According to PBEsol, tetragonal Li₂CrF₆ in P4₂/mnm has a ΔEf of -2.74 eV atom⁻¹.
According to rigid-ion Morse (force field), cubic SrTiO3 in Pm-3m (+1.5% uniaxial strain along [001]) has a cell volume per atom of 12.1 Å^3/atom. In experiments on unstrained SrTiO3 (Pm-3m), the volume is 11.85 Å³/atom (diffraction).
According to AM05, GaAl2Sb3 in Imm2 has a directionally averaged hole effective mass (harmonic mean) of 0.124 m_e.
At the WC level, an ultrathin sheet of Mo₂ReS₅Se shows an electronic density of states near the Fermi level (within about 0.2 eV) of 0.476 states/eV per atom.
According to PBEsol, rutile GeO2 in P42/mnm (at 5 GPa) has a volumetric change of -2.074 %.
At the LDA level, rhombohedral ScAlO₃ in R3̄ shows a ΔEf of -3.67 eV atom⁻¹.
At the PBE level, monoclinic HfTa₂Nb₄N₇ in Cm (+0.5% biaxial strain in the (001) plane) shows a lattice parameter a of 10.42 Å, a b-axis length of 3.119 Å, a lattice parameter c of 9.547 Å, a crystallographic density Dx of 10.87 g/cm³, a nearest-neighbor distance averaged over all atoms of 2.188 Å and a minimum first-shell distance around Ta of 2.117 Å.
According to RPBE, rhombohedral CdTiO₃ (remark: doubtful) has a directionally averaged hole effective mass (harmonic mean) of 1.657 m_e.